Sr4Al6O12S (I-43m): calculated and measured properties

Lattice constant a: calculated: DFT (r2SCAN) 9.273 Å | experiment: 9.257 Å; 9.257 Å (powder X-ray diffraction)